Simulation summary

Within PET-OMAD-S+D3(BJ) (machine-learned potential), MoSTe (#160) (at 4 GPa) (remark: without LO-TO splitting) is found to have an ω_max(Γ) of 430 cm⁻¹.
Within r²SCAN, a sheet of SnS (remark: doubtful: it relaxed to a cell whose proportions differ from the given one's by over 8%; without LO-TO splitting) is found to have an ω_max(Γ) of 315 cm⁻¹.
ZrTiN2 (#187) was studied in PET-OMAD-S (machine-learned potential) (remark: without LO-TO splitting), where its ω_max(Γ) equals 672 cm⁻¹.
Within GFN1-xTB (tight binding), rutile TiO2 (#136) (remark: without LO-TO splitting) is found to have an ω_max(Γ) of 668 cm⁻¹. In the lab, TiO2 (P42/mnm) shows a highest zone-centre phonon of 826 cm⁻¹ (rutile, Raman-active B2g mode).
Within PBE, ZrTi5N6 (#12) (remark: without LO-TO splitting) is found to have an ω_max(Γ) of 590 cm⁻¹.
A sheet of HfSSe was studied in vdW-DF-C09 (remark: without LO-TO splitting), where its ω_max(Γ) equals 313 cm⁻¹.
GeO2 (#205) (at 12 GPa) was studied in rigid-ion Morse (force field) (remark: without LO-TO splitting), where its ω_max(Γ) equals 953 cm⁻¹. Measurements on GeO2 (rutile, P42/mnm) at ambient pressure find a highest zone-centre phonon of 870 cm⁻¹ (single crystal, nonpolarized backscattering Raman).
Within PBE+D3(BJ), Sb2Te3 (#166) (-1% biaxial strain in the (0001) plane) (remark: without LO-TO splitting) is found to have an ω_max(Γ) of 172 cm⁻¹. In the lab, unstrained Sb2Te3 (rhombohedral, R-3m) shows a highest zone-centre phonon of 165 cm⁻¹ (Raman spectroscopy).